- Ag3GeF7 (R3m), -1.5% uniaxial strain along [11-20]: GGA-PBEsol lattice constant c 9.878 angstrom, volumetric mass density 6.192 g/cm³, average nearest-neighbor distance 2.051 angstrom, minimum first-shell distance around Ag 2.415 angstrom, longest center-to-vertex distance in the Ag coordination polyhedron 2.624 angstrom, average lateral strain 0.657 %
- palmierite-type Nb2Ba3O8, -0.5% (0001) biaxial strain: r²SCAN cell volume per atom 17.3 Å³/atom; vs lab value: unstrained Nb2Ba3O8 (R-3m): volume = 17.29 Å³/atom (diffraction)
- monoclinic Cd4Mg2Se4TeS (Cm, #8): HSE06 (remark: doubtful: it includes the strain energy of another functional's geometry) heat of formation -0.93 eV atom⁻¹
- cubic GaCo3 (Fm-3m, #225): LDA heat of formation -0.11 eV atom⁻¹
- trigonal B2NSb (P3m1, #156): optB88-vdW density of states within about 0.4 eV of the Fermi energy 0.228 states/eV per atom
- trigonal Al5InAs4P2 (P3m1, #156): DD-r2SCANH computed minimum vertical band gap 2.653 eV, median of the optical transition energies 5.410 eV
- hexagonal WSe2 (P-6m2, #187), +1.5% (0001) biaxial strain: GFN1-xTB (tight binding) (remark: doubtful: it relaxed to a cell whose proportions differ from the given one's by over 8%) cell volume per atom 19.9 Å³/atom; vs lab value: unstrained WSe2 (P63/mmc): volume = 20.15 Å³/atom (diffraction)
- trigonal CoPtPdTe6 (P312, #149): HSE06 computed band gap 0.00 eV
- tetragonal Pb3ZnIr4Ca2 (P-4m2, #115): r2SCAN+rVV10 density of states within about 0.2 eV of the Fermi energy 0.482 states/eV per atom
- orthorhombic Co5Si6 (Immm, #71): GGA-PBEsol longitudinal wave velocity of the polycrystalline aggregate 6.810 km/s, polycrystalline transverse sound velocity 3.146 km/s, Debye characteristic temperature from elastic data 475.3 K
- orthorhombic AlGa4N2As3 (Imm2, #44): evGW0@r2SCAN computed minimum vertical band gap 1.266 eV
- monoclinic Co4FeSi (C2/m, #12): MACE-MPA-0 (machine-learned potential) polycrystalline shear modulus in the Voigt-Reuss-Hill approximation 78.38 GPa, Young's modulus (Voigt–Reuss–Hill average) 208.6 GPa, Poisson's ratio (Voigt–Reuss–Hill average) 0.331, longitudinal wave velocity of the polycrystalline aggregate 6.201 km/s, polycrystalline transverse sound velocity 3.120 km/s, Debye characteristic temperature from elastic data 468.5 K
- orthorhombic ordered Sn0.75Si0.25 (Imm2, #44), under an applied pressure of 1.5 GPa: r²SCAN longest center-to-vertex distance in the Sn coordination polyhedron 2.828 angstrom, change in cell volume -2.736 %
- CsLiTeBr4Cl2 (C2), at 2 GPa: HSE06 a-axis lattice constant 6.624 angstrom, lattice constant c 7.494 angstrom, volumetric mass density 3.695 g/cm³, average nearest-neighbor distance 2.645 angstrom, minimum first-shell distance around Cs 3.241 angstrom, longest center-to-vertex distance in the Cs coordination polyhedron 3.482 angstrom
- tetragonal ordered Cs0.5Rb0.5HCl2 (I422, #97): DD-PBE0 computed band gap 8.56 eV
- cubic Mo (Fm-3m, #225): EAM (force field) cell volume per atom 17.5 Å³/atom; vs lab value: Mo (Im-3m): volume = 15.59 Å³/atom (diffraction)
- trigonal ordered Rb0.5K0.5PbP (P3m1, #156): r²SCAN computed minimum vertical band gap 0.865 eV
- orthorhombic Ge2Si11C (Imm2, #44): GGA-PBEsol density of states within about 0.4 eV of the Fermi energy 0.077 states/eV per atom
- monoclinic GaCoMn4 (C2/m, #12): PET-OMat-S (machine-learned potential) (remark: without LO-TO splitting) highest phonon wavenumber at q = 0 (without LO–TO splitting) 289 cm^-1
- monoclinic TiRh10Ge5 (Pm, #6): HSE06 computed band gap 0.00 eV
- triclinic C14H8Hg2I4S6 (P-1, #2), +2.25% (001) biaxial strain: r2SCAN+D3(BJ) (remark: doubtful) conduction-band effective mass 2.37 mₑ
- tetragonal Ti3Sr2BaO9 (P4/mmm, #123), +0.5% (100) biaxial strain: rigid-ion Morse (force field) total energy per atom referenced to zero strain 0.435 meV per atom, avg. in-plane stress (+ = tension) 1.145 GPa
- NaLi2CrO4 (I-42m): MACE-MPA-0 (machine-learned potential) lowest optical phonon frequency at Γ (imaginary shown as negative) 122.7 cm^-1
- monoclinic GaFeO4 (P21/c, #14): rMS-RPBEl (remark: not the ground state) net magnetization 0.50 μB/atom
- hexagonal ScZrP4 (P6/mmm, #191): HSE06 heat of formation -0.42 eV atom⁻¹
- Si2CN4 (Aea2), -1% uniaxial strain along [010]: WC orientationally averaged effective hole mass (harmonic average) 1.742 mₑ
- FeCoPtPd (Pmmm): EAM (force field) lowest optical phonon frequency at Γ (imaginary shown as negative) 118.3 cm^-1
- tetragonal AlW6Ti (P4/mmm, #123): OFR2 density of states within about 0.2 eV of the Fermi energy 0.781 states/eV per atom
- cubic Ni4MnSc (F-43m, #216): rMS-RPBEl cell volume per atom 12.8 Å³/atom
- orthorhombic ordered Cd0.25Hg0.75Te (Pmn21, #31), -2.25% equibiaxial strain in (001), other strain components zero: HSE06 computed minimum vertical band gap 0.414 eV
- orthorhombic Cu2Rh3Lu3Mg (Amm2, #38): OFR2 density of states within about 0.2 eV of the Fermi energy 0.420 states/eV per atom
- Sr2SnTe3 (P-3m1): MACE-MPA-0 (machine-learned potential) cell volume per atom 36.5 Å³/atom